{"compound": "monoclinic MnHfF₈", "space_group": "C2/c", "method": "HSE06", "calculated bandgap [eV]": 4.71}
{"compound": "Co2(AsO4)F", "space_group": "I41/amd", "method": "r2SCAN+rVV10", "maximum local magnetic moment [μ_B]": 2.56, "magnetisation μ0M [T]": 0.00, "ferromagnetic stabilization energy relative to the lowest competing magnetic order [meV per magnetic atom]": -17}
{"compound": "LiSrLaFeO6", "space_group": "Cm", "method": "r2SCAN+U", "maximum local magnetic moment [μ_B]": 2.64, "magnetisation μ0M [T]": 0.21}
{"compound": "cubic BaLaCrTcO₆", "space_group": "F4̄3m", "method": "r2SCAN", "net magnetization [Bohr magnetons per atom]": 0.00}
{"compound": "orthorhombic K₂CuF₄", "space_group": "Cmce", "method": "PBE", "V/N [Å3/atom]": 16.5, "expt.": "volume = 15.85 Å³/atom (diffraction)"}
{"compound": "Pt2COCl4", "space_group": "P-1", "method": "r2SCAN+D4", "net magnetization [Bohr magnetons per atom]": 0.00}
{"compound": "tetragonal Ni₂PdF₆", "space_group": "P4₂/mnm", "method": "r2SCAN", "calculated bandgap [eV]": 1.91}
{"compound": "hexagonal CsF", "space_group": "P6₃/mmc", "method": "r2SCANh", "calculated minimum vertical gap between the valence and conduction bands [eV]": 7.17, "density [g/cm^3]": 4.75, "decomposition energy ΔEd (compound minus competing phases) [meV/atom]": 8, "expt.": "CsF (Fm-3m): density = 4.64 g/cm³ (single crystal)"}
{"compound": "trigonal RuReBr₆", "space_group": "P3̄1m", "method": "r2SCAN+rVV10", "maximum local magnetic moment [μ_B]": 1.71, "magnetisation μ0M [T]": 0.00}
{"compound": "tetragonal Mg₄Ni₂GeO₈", "space_group": "I4/mmm", "method": "HSE06", "calculated minimum vertical gap between the valence and conduction bands [eV]": 5.29, "density [g/cm^3]": 4.72}
{"compound": "Sr2SnI6", "space_group": "P-3m1", "method": "r2SCAN+rVV10", "density [g/cm^3]": 4.46, "decomposition energy ΔEd (compound minus competing phases) [meV/atom]": 15, "cohesive energy Ec [eV per atom]": 3.24}
{"compound": "monoclinic Mn₃Cr₂O₈", "space_group": "C2/m", "method": "r2SCAN", "density [g/cm^3]": 4.77, "decomposition energy ΔEd (compound minus competing phases) [meV/atom]": 100, "cohesive energy Ec [eV per atom]": 5.13, "density of states at the Fermi level [per eV per atom]": 0.27}